According to HSE06 hybrid DFT, Na2GeSe3 [P21/c] has an a of 7.199 Å, a b-axis length of 16.33 Å, a cell parameter along the c axis of 6.090 Å and a cell angle beta (conventional cell) of 113.5 degrees. Experiment gives it a = 7.097, b = 16.068, c = 6.073 Å (X-ray diffraction, on the paper's own axes).
According to r2SCAN meta-GGA, Al at the Ga position (site 1 of 3) in orthorhombic Ga₄InPd₃La₂ [C222, #21] (1 in 12) (remark: doubtful: it includes the strain energy of another functional's geometry) has a substitution energy of -0.11 eV.
At the GGA-PBEsol level, In4AlP4Sb [Cm] shows a mean atomic volume of 26.0 Å3/atom.
At the r2SCAN meta-GGA level, the (0 0 1) surface plane of orthorhombic NiIr₂ [Immm, #71] (11.7 Å film) shows a workfunction of 4.62 eV.
At the r2SCAN meta-GGA level, the (1 1 0) surface plane of monoclinic Pt₃Co₇ [C2/m, #12] (14.0 Å film) shows an electronic DOS in a window of about ±0.2 eV centered on the Fermi energy of 0.784 states/eV per atom, a spin polarization near the Fermi level of -70.62 % and a largest single-site spin moment (m_max) of 2.195 Bohr magnetons.
According to r²SCAN+rVV10, a sheet of WSnS2Te2 [Cm] (3 layers) has an electronic DOS in a window of about ±0.2 eV centered on the Fermi energy of 0.356 states/eV per atom.
According to TASK, the (001) surface of Mo2Rh2Pt5 [C2/m] (15.6 Å film) has a workfunction of 4.67 eV.
At the HSE06 hybrid DFT level, the (0 1 0) surface plane of orthorhombic Mo₃W₂Ta₃ [Immm, #71] (6.7 Å film) shows a calculated energy band gap of 0.00 eV.